First-principles data

When TiIr2Au in P4/mmm (on the lattice of TiIr2Cu) is calculated with PBEsol, the calculated band gap is 0.0 eV.

When BaPtGa3 in I4mm is calculated with PBEsol, the phonon-limited resistivity at 300 K is 26 μΩ cm.

We ran HSE06 on K2Mg2SbP in P2_1/m (2 + 2 superlattice) and found that its calculated band gap is 1.9 eV.

When barium platinate (BaPtO3) in Cmcm is calculated with r²SCAN, the mean distance to the nearest neighbour is 2.177 Å, the lattice constant a is 3.276 Å, the lattice constant b is 10.82 Å, the lattice constant c is 7.774 Å and the mean distance from the Ba site to its 8 nearest neighbours is 2.695 Å.

When NbRu3Al2 in Cmmm is calculated with HSEsol, the volume is 14 Å³/atom.

When Sc4La3BiO12 in P1 (-2% biaxial strain in the (001) plane) is calculated with PBEsol (remark: without LO-TO splitting), the highest zone-center phonon frequency is 703 cm-1.

We ran r²SCAN on CaMg2CdO4 in Cmmm (-3% biaxial strain in the (001) plane) and found that its volume is 11 Å³/atom.

When Ag3NbSe4 in P-43m is calculated with PET-MAD-S 1.6+D3(BJ) (machine-learned potential), the lowest optical phonon at the zone centre (negative if imaginary) is 35.35 cm⁻¹, the mean lattice thermal conductivity at 300 K is 0.990 W/(m K) and the mean lattice thermal conductivity at 300 K with a single isotope of each element is 0.992 W/(m K).

We ran HSE06 on Ti3Mo2 in R-3m and found that its volume is 16 Å³/atom.

When aluminium niobate (AlNbO4) in F-43m (at 8 GPa) is calculated with PET-OMAD-S+D3(BJ) (machine-learned potential), the volume is 22 Å³/atom.

We ran r²SCAN on RbCrF6 in R-3 (-3.6% biaxial strain in the (0001) plane) and found that its largest spin moment on one atom is 0.908 μB and its mean in-plane stress, positive in tension is -2.288 GPa.

When ScInAl2N4 in C2/m is calculated with MACE-MPA-0 (machine-learned potential), the bulk modulus is 207 GPa.

We ran B3PW91 on cubic BZO in Pm-3m (+2% uniaxial strain along [001]) and found that its calculated smallest direct gap is 5.147 eV. When unstrained BaZrO3 (cubic perovskite, Pm-3m) is measured, the smallest direct gap is 4.89 eV (UV-visible transmittance).

We ran MACE-MPA-0 (machine-learned potential) on Sc3GaAl2N6 in P3m1 and found that its formation energy is -1.4 eV/atom.

We ran optB86b-vdW on Co2AlRu3Cu2 in I4mm and found that its net magnetic moment is 0.3 μB/atom.

We ran PET-OMat-S (machine-learned potential) on CaLuS2 in R-3m and found that its elastic constant C44 is 64.53 GPa, its Poisson's ratio (Hill average) is 0.241, its longitudinal speed of sound in a polycrystal is 5.024 km/s, its transverse speed of sound in a polycrystal is 2.934 km/s and its elastic Debye temperature is 350.8 K.